First-principles data

SrPbO$_3$ (space group #161)
functional: r2SCAN+rVV10
volume: 14.7 Å³/atom
expt.: SrPbO3 (Pnma): volume = 14.54 Å³/atom (diffraction)

NiCr$_2$Se$_2$S$_2$ (space group #12)
functional: r2SCAN+rVV10
volume: 17.2 Å³/atom

LiTaNF$_3$ (space group #1)
functional: r2SCAN+D4
volume: 12.9 Å³/atom

Zn$_2$SnO$_4$ (space group #55)
functional: r2SCAN meta-GGA
volume: 11.5 Å³/atom

Li$_9$Zn$_2$P$_2$F$_7$ (space group #44)
functional: r2SCAN meta-GGA
volume: 10.8 Å³/atom

LiBa$_2$ScPb$_2$ (space group #115)
functional: r2SCAN meta-GGA
volume: 33.9 Å³/atom

Al$_{23}$AsO$_{36}$ (space group #1)
functional: r2SCAN+rVV10
volume: 8.6 Å³/atom

NaPdH2 (space group R-3m)
functional: r2SCAN meta-GGA
volume: 10.2 Å³/atom

In7Ta4F24 (space group P-1), no spin
functional: r2SCAN+rVV10
volume: 16.9 Å³/atom

CaIr$_2$Si$_2$ (space group #139)
functional: r2SCAN meta-GGA
volume: 16.7 Å³/atom

PtAlO$_2$ (space group #194)
functional: r2SCAN meta-GGA
volume: 10.4 Å³/atom

BaICl (space group #129)
functional: r2SCAN meta-GGA
volume: 36.1 Å³/atom